Within GFN1-xTB (tight binding), PtMoSe₄ (C2/m, #12) (remark: doubtful: it relaxed to a cell whose proportions differ from the given one's by over 8%) is found to have a cell volume per atom of 19.6 Å³ per atom. Within GGA-PBEsol, Zr4CN3 (Pm-3m) (-3% biaxial strain in the (001) plane) is found to have a cell volume per atom of 11.5 Å³ per atom. Within r²SCAN, VFe2Al (Fm-3m) (-4.5% uniaxial strain along [001]) is found to have an energy difference ΔE with respect to the unstrained lattice of 32.16 meV per atom and an axial stress under uniaxial loading (tensile positive) of -20.92 GPa. ZrTaCSi (R3m) was studied in SevenNet-l3i5 (machine-learned potential), where its E_f equals -0.71 eV/atom. Within GGA-PBE, Cu₃Co₂ (R3̄m, #166) (-0.5% biaxial strain in the (0001) plane) is found to have a cell volume per atom of 11.5 Å³ per atom. Experimentally, unstrained Ag2O (Pn-3m) has a highest zone-centre phonon of 540 cm⁻¹ (powder, 300 K, far-infrared absorption). Within DFT-LDA, cubic Ag₂O (Pn3̄m, #224) (-1.6% biaxial strain in the (001) plane) (remark: without LO-TO splitting) is found to have a top zone-centre optical mode of 610 cm-1. FeLi₂O₃ (C2/m, #12) (+1% biaxial strain in the (001) plane) was studied in GGA-PBEsol (remark: doubtful: the average over energy may be far from the value at the Fermi level itself, and can even change the other way), where its degree of spin polarisation around EF equals -99.49 %. Measurements on Pd (Fm-3m) find a shear modulus of 43 GPa (polycrystal), a Young's modulus of 123 GPa (polycrystal, 293 K), a C11 of 224 GPa (fcc) and a C12 of 176 GPa (cubic, single crystal, 298 K, adiabatic). Within AM05, Pd is found to have a Fermi-level density of states of 2.419 states/eV per atom, an average vF of 2.703 10⁵ m/s, a VRH shear modulus G of 56.47 GPa, a VRH Young's modulus of 155.1 GPa, an elastic stiffness constant C11 of 247.8 GPa and an elastic stiffness constant C12 of 183.1 GPa. Within PET-MAD-S 1.6 (machine-learned potential), AlGa₂In₂As₅ (R3m, #160) (+3.6% shear strain between [11-20] and [1-100]) is found to have an energy difference ΔE with respect to the unstrained lattice of 3.631 meV per atom and a stress in shear of 1.287 GPa. Experiment gives SrRuO3 (perovskite, Pnma) at ambient pressure an ordered moment of 1.4 μB (for Ru, neutron diffraction). Within GGA-PBEsol, cubic SrRuO3 (Pm-3m) (at 10 GPa) is found to have a density of states within about 0.2 eV of the Fermi energy of 0.599 states/eV per atom, a degree of spin polarisation around EF of 8.49 % and a highest spin magnetic moment among all atomic sites of 0.857 μB. A free-standing 2D crystal of GaSe was studied in r²SCAN, where its IP equals 6.07 eV. Zn₂TeSe (P4̄m2, #115) (+1% biaxial strain in the (100) plane, other dimensions held) was studied in GGA-PBE, where its avg. NN distance rNN equals 2.568 Å, its minimum first-shell coordination distance d_min of Se equals 2.535 Å and its maximum first-shell bond length around selenium equals 2.544 Å. Ti₂SrBaO₆ (P4/mmm, #123) (+0.5% uniaxial strain along [001]) was studied in GGA-PBE, where its cell volume per atom equals 12.6 Å³ per atom. ZrHfSe₄ (P3̄m1, #164) (+2.25% biaxial strain in the (0001) plane) was studied in PBE+D3(BJ), where its lowest zone-centre optic mode frequency (negative when imaginary) equals 25.72 cm-1. VGaTe₄ (P2/m, #10) (-1.5% uniaxial strain along [001], other dimensions held) was studied in PBE+D3(BJ), where its avg. NN distance rNN equals 2.706 Å, its minimum first-shell coordination distance d_min of V equals 2.670 Å and its maximum first-shell bond length around vanadium equals 2.705 Å. Within GGA-PBE, Al₂AgTi (P4/mmm, #123) (at 1.5 GPa) is found to have a cell volume per atom of 16.0 Å³ per atom. Within SevenNet-0 (machine-learned potential), RbKAl2Cl8 (Cmmm) is found to have a cell volume per atom of 27.4 Å³ per atom. Ni₃B (Pnma, #62) (-1.2% uniaxial strain along [010]) was studied in r²SCAN, where its maximum first-shell bond length around boron equals 2.245 Å and its avg. transverse strain εT equals 0.422 %. Within GGA-PBE, PbSi₅N₈ (I4̄, #82) is found to have a cell volume per atom of 10.9 Å³ per atom. NbV₃C₄ (P4/mmm, #123) was studied in rev-vdW-DF2, where its calculated band-gap energy equals 0.00 eV. Mg₃O₂Se (P3̄m1, #164) (on the lattice of Mg3O2S) was studied in revTPSS, where its calculated band-gap energy equals 0.00 eV. A free-standing 2D crystal of PtTe₂ was studied in DFT-LDA, where its IP equals 4.92 eV. Within GGA-PBE, BiSbAs₂O₈ (Pm, #6) is found to have a calculated Eg^dir of 3.073 eV. AuScZn2 (Fm-3m) was studied in r²SCAN, where its lowest zone-centre optic mode frequency (negative when imaginary) equals 112.3 cm-1. Zn₂SSe (P3m1, #156) was studied in SevenNet-l3i5 (machine-learned potential), where its E_f equals -0.75 eV/atom. Measurements on Y2O3 (cubic, Ia-3) find a formation enthalpy of -1905 kJ/mol (thermochemical tables). Within SevenNet-l3i5 (machine-learned potential), Y₂O₃ (R3̄c, #167) is found to have an E_f of -3.51 eV/atom. Within SevenNet-l3i5 (machine-learned potential), Be₂CaCS (P3m1, #156) (+3.6% biaxial strain in the (0001) plane) is found to have a cell volume per atom of 13.7 Å³ per atom. Within GGA-PBEsol, WSO₆ (P4mm, #99) (remark: doubtful) is found to have a hole effective mass (harmonic mean over directions) of 1.466 m_e. Within PBE+D3(BJ), HfGe2TiO8 (Pmm2) is found to have an a of 3.069 Å, a cell parameter along the b axis of 3.680 Å, a c-axis lattice parameter of 11.88 Å, a ρ_calc of 6.184 g/cc and an avg. NN distance rNN of 1.888 Å. Within MS2, CdSO₄ (Cmcm, #63) (on the lattice of CaSO4) is found to have a calculated band-gap energy of 3.45 eV. Within GGA-PBE, Ir₃CrB₄ (P6₃/m, #176) is found to have a net spin moment of 0.39 μ_B/atom. Within r2SCAN+D3(BJ), MoW₃S₄Te₄ (Pm, #6) is found to have a minimum first-shell coordination distance d_min of Te of 2.702 Å and a maximum first-shell bond length around tellurium of 2.761 Å.